Calculated properties

Within DFT-PBE, TiPtAl<sub>2</sub> (Fm-3m) (-1% [110] uniaxial strain) is found to have a cell volume per atom of 15.2 Å³/atom. Within DFT-PBE, Mn3Ir2Al3 (P-6m2) (-1% uniaxial strain along [0001]) is found to have a cell volume per atom of 15.1 Å³/atom. Within MACE-MPA-0+D3(BJ) (machine-learned potential), ordered Sn<sub>0.2</sub>Si<sub>0.8</sub>C (R3m) (biaxially strained by +3% in the (0001) plane) is found to have a cell volume per atom of 12.0 Å³/atom. Cd<sub>2</sub>ZnTe<sub>3</sub> (I-4m2) (at p = 2 GPa) was studied in DFT-PBEsol, where its cell volume per atom equals 30.8 Å³/atom. ZrPd<sub>4</sub>AuZn<sub>2</sub> (R-3m) (at p = 10 GPa) was studied in DFT-r2SCAN, where its cell volume per atom equals 14.9 Å³/atom. Experimentally, Fe3Ga (Pm-3m) has a volume of 12.67 Å³/atom (diffraction). L12 Fe<sub>3</sub>Ga was studied in DFT (LDA), where its cell volume per atom equals 11.3 Å³/atom. Measurements on PdLi (Pm-3m) find a volume of 13.19 Å³/atom (diffraction). Within DFT-PBEsol, B2 PdLi is found to have a cell volume per atom of 12.9 Å³/atom. Zr<sub>2</sub>TiVSi<sub>4</sub> (Pmm2) was studied in AM05, where its cell volume per atom equals 15.8 Å³/atom. Within DFT-r2SCAN, Mg<sub>2</sub>PdAl (F-43m) is found to have a cell volume per atom of 16.4 Å³/atom. Within DFT-PBE, Pd<sub>3</sub>Ni<sub>5</sub>Si<sub>8</sub> (Cm) (+3% [001] uniaxial strain) is found to have a cell volume per atom of 13.4 Å³/atom. Within MS2, CuScNF (P3m1) is found to have a cell volume per atom of 14.8 Å³/atom. Within PET-MAD-S 1.6 (machine-learned potential), BaGeMoO<sub>6</sub> (P312) is found to have a cell volume per atom of 14.5 Å³/atom. HfSi3C2Ge2 (P3m1) (at 4 GPa) was studied in MACE-MPA-0 (machine-learned potential), where its cell volume per atom equals 14.6 Å³/atom. Within DFT-PBEsol, K<sub>2</sub>ZrWS<sub>6</sub> (P4/mmm) is found to have a cell volume per atom of 22.8 Å³/atom. Experiment gives unstrained NaNO2 (Imm2) a volume of 13.83 Å³/atom (diffraction). Within PBE+D4, ferroelectric sodium nitrite (biaxially strained by -3.6% in the (100) plane) is found to have a cell volume per atom of 13.1 Å³/atom. Within DFT-PBEsol, BiSbSTe<sub>2</sub> (Pm) (biaxially strained by +0.75% in the (001) plane) is found to have a cell volume per atom of 30.7 Å³/atom.